DFT results

Crystal  Symmetry  Case  Method  Volume per atom [A^3/atom]  observed
TaAl4  R-3m, #166  -  MACE-MPA-0 (machine-learned potential)  16.7  -
AlGe  Cmc2_1, #36  -  PET-OMAD-S (machine-learned potential)  21.3  -
alpha-SrSiO3  C2/c, #15  -0.8% biaxial strain in the (100) plane  HSE06  14.8  unstrained SrSiO3 (C2/c): volume 14.92 Å³/atom (293 K, diffraction)
ferroelectric orthorhombic ZrO2  -  -1% biaxial strain in the (010) plane  PET-OMat-S (machine-learned potential)  11.4  unstrained ZrO2 (Pca21): volume 11.28 Å³/atom (diffraction)
Au4Si  I-42m, #121  -1.5% uniaxial strain along [110]  r2SCAN+D3(BJ)  17.6  -
Zr6CoSe2  P-62m, #189  -  r2SCAN  19.4  -
Nb2GaC  R3m, #160  -  PET-OMAD-S (machine-learned potential)  14.2  -
MgCo2B2  I4/mmm, #139  -  MACE-MPA-0 (machine-learned potential)  9.7  -
GaAl2PAs2  P3m1, #156  -1.2% biaxial strain in the (0001) plane  r2SCAN  21.6  -
Mo3N  P6322  -  MACE-MPA-0 (machine-learned potential)  13.6  -
Al2SeSCl2  P-1, #2  -  HSE06+D3  26.5  -
Nb2Ag  I4/mmm, #139  -  BEEF-vdW  18.1  -
WV2C2Si  P6_3/mmc, #194  -  r2SCAN  11.1  -
Cu2CdI4  I-42m  -  PBEsol  31.5  -
WV3C4  Amm2  -  r2SCAN+SOC  11.7  -
GeS2  P3121  +1.5% biaxial strain in the (0001) plane  HISS  23.5  unstrained GeS2 (I-42d): volume 22.88 Å³/atom (diffraction)
SrLaKSSe2  Cmcm, #63  -  PET-OMAD-S (machine-learned potential)  60.2  -
Ge2Si2C  R3m  +1.2% biaxial strain in the (0001) plane  HSE06  17.2  -
Hf2Ta3Pt  R-3m, #166  -  HSEsol  18.7  -
CsIrTe2  R-3m, #166  -  PBEsol  29.9  -
In2GaP3  I-4m2  at 4 GPa  r2SCAN  22.7  -
cubic ZnS  -  +1% biaxial strain in the (110) plane  LDA+U  18.0  unstrained ZnS (F-43m): volume 20.51 Å³/atom (diffraction)
Lu2CuAl3  P3m1, #156  -  HSEsol  19.2  -
Bi2S3  R-3c, #167  -  HSE06  27.8  Bi2S3 (Pnma): volume 25.36 Å³/atom (diffraction)
TiAg2  P4/nmm, #129  -  OFR2  16.8  -
Ni3In  Pm-3m  +1% uniaxial strain along [110]  PBEsol  12.5  -
C15 NbCr2  Fd-3m, #227  -  LAK  14.4  volume 14.13 Å³/atom (diffraction)
MgMo2O4  Fd-3m, #227  at 6 GPa  BLYP  11.3  -
NbMoSi4  C2/m  -  PBEsol  13.9  -
HfTi2VN4  P3m1  -  mBEEF  9.7  -
SrPb2SnO  P4/mmm, #123  -  MACE-MPA-0 (machine-learned potential)  25.9  -
Cd4Zn3S5Te2  R3m, #160  +1% biaxial strain in the (0001) plane  PET-OMat-S+D3(BJ) (machine-learned potential)  25.3  -